Computed values

crystal & symmetry & system & method & remark & result & observed \\
\hline
Al4Th & Imma, No. 74 & compare: mixture & BEEF-vdW & - & DFT formation energy E_form (BEEF-vdW) -0.304 eV atom⁻¹; BEEF-vdW ensemble spread in E_form 0.050 eV atom⁻¹; ensemble error estimate for the energy with respect to the mixture of competing phases 14 meV per atom; ensemble probability of stability against decomposition into its competing phases 6 % & - \\
⅔ Br + ⅓ H on Ge(111) at +0.5% strain & - & - & VASP (PBE) & - & energy of grafting -0.453 eV per site & - \\
Hf10ScN12 & R3m, No. 160 & - & r²SCAN & - & E_form -1.87 eV atom⁻¹ & - \\
magnesium bromide chloride & P-3m1, No. 164 & - & r²SCAN+rVV10 & - & ε(0) 5.3 & - \\
TlSbO2 & P21/m & (100) surface & r²SCAN+rVV10 & - & ionization potential (semilocal DFT) 5.14 eV; CBM depth below vacuum (semi-local functional) 2.79 eV & - \\
silver zinc tin sulfide & I-4, No. 82 & - & r²SCAN & - & E_form -0.50 eV atom⁻¹ & - \\
GeNbS & P4/nmm, No. 129 & - & r²SCAN+rVV10 & - & net magnetization 0.00 μ_B/atom & - \\
Be2SrN2 & P-3m1, No. 164 & - & r²SCAN & - & rigidity modulus 112 GPa; E 266 GPa & - \\
hexagonal gadolinia & P-3m1, No. 164 & - & r²SCAN & - & net magnetization 0.00 μ_B/atom & - \\
H|Si2Ge2|H at +1% strain with 12.5×10¹² holes per cm² & - & - & VASP (PBE, rigid bands) & - & ΔEg (Stark) -129 meV & - \\
Cs4LiSiO4 & P-4 & - & GGA-PBE & - & E_form -1.84 eV atom⁻¹ & - \\
TbNi2B6 & Immm & - & GGA-PBEsol & - & E_form -0.42 eV atom⁻¹ & - \\
BiLuO2Cl2 & P4mm, No. 99 & - & r²SCAN & - & volume per atom 17.4 Å^3/atom & - \\
BaSiN2 & Cmce, No. 64 & - & r²SCAN+rVV10 & - & E_form -1.45 eV atom⁻¹ & - \\
BAs, doped with 10^18.78 cm⁻³ Be, grown at 700 °C with anion share 0.5 and 10^−1 bar of hydrogen, annealed at 700 °C & - & - & our DFT code (r²SCAN) & - & log₁₀ of the free-hole density nh in cm⁻³ 18.78; log₁₀ of the solute saturation concentration in cm⁻³ 19.00; supersaturation expressed as a chemical potential difference -0.0873 eV & - \\
SrCu2(BO3)2 & I4/mcm & interstitial O & r²SCAN & - & interstitial oxygen binding energy -0.73 eV; change in cell volume induced by one extra oxygen atom -4.2 Å³; change in total magnetic moment of the cell on adding one O atom 2 Bohr magnetons; absolute value of the volume change upon addition of a single oxygen atom 4.2 Å³ & - \\
ZnNiLa & P-62m, No. 189 & - & r²SCAN & - & net magnetization 0.00 μ_B/atom & - \\
GaSrGeH & P3m1, No. 156 & (0001)-oriented surface & r²SCAN+rVV10 & may be polar & surface energy γ 0.83 J/m^2 & - \\
Ir/Re/Ru(0001), 150 °C, 100 Pa & - & - & RPBE & counted from water less hydrogen & ΔE_O 1.29 eV & - \\
silicon diarsenide & Pbam, No. 55 & - & HSE06+D3 & - & net magnetization 0.00 μ_B/atom & - \\
HfP2 & Pnma & - & r²SCAN & - & crystal density 8.11 g/cm^3; signed distance to the hull of all other phases (positive above) 6 meV per atom; E_coh 5.39 eV atom⁻¹; electronic DOS g(EF) 0.11 per eV per atom & density 8.165 g/cm³ (X-ray) \\
Ga3InAs4/GaAs (cation first, ε = +0% in GaAs) & - & - & VASP (LAK) & positive if it keeps its carrier in the second material & conduction band discontinuity -0.240 eV & - \\
ullmannite-type NiSbSe & - & - & r²SCAN+rVV10 & - & net magnetization 0.00 μ_B/atom & - \\
Au2La & Imma, No. 74 & spin-unpolarized & r²SCAN+rVV10 & - & E_form -0.86 eV atom⁻¹ & - \\
zirconium nitride chloride & P-3m1, No. 164 & - & HSE & - & computed smallest valence-to-conduction band separation at the same k-point 2.78 eV & ZrNCl (R-3m): smallest direct gap 3.4 eV (at an unstated temperature, by optical absorption) \\
BaLaI5 & P21/m & - & HSE & - & computed smallest valence-to-conduction band separation at the same k-point 3.15 eV & - \\
gahnite (zinc aluminate) & - & - & r²SCAN+U, scaled to measurement & - & r2SCAN+U photon energy of the ²E_g → ⁴A_2g line of tetravalent manganese 1.84 eV & - \\
NiWP & Pnma, No. 62 & (112)-oriented surface, spin-unpolarized & r²SCAN & - & surface energy γ 1.29 J/m^2 & - \\
Sn2NiLi & Fm-3m, No. 225 & - & r²SCAN+rVV10 & - & volume per atom 17.1 Å^3/atom & - \\
Cd2SeS & Pmc21, No. 26 & - & r²SCAN+rVV10 & - & net magnetization 0.00 μ_B/atom & - \\
spinel Y2CdSe4 & Fd-3m & interstitial H & the study of a defect (r²SCAN+rVV10, against HSE06's band edges) & - & mid-gap defect formation energy in the most favourable chemical-potential limit 1.22 eV & - \\
PtLi2Cl6 & R-3, No. 148 & (0001)-oriented surface & r²SCAN+rVV10 & - & ionization potential (semilocal DFT) 7.83 eV; CBM depth below vacuum (semi-local functional) 5.38 eV & - \\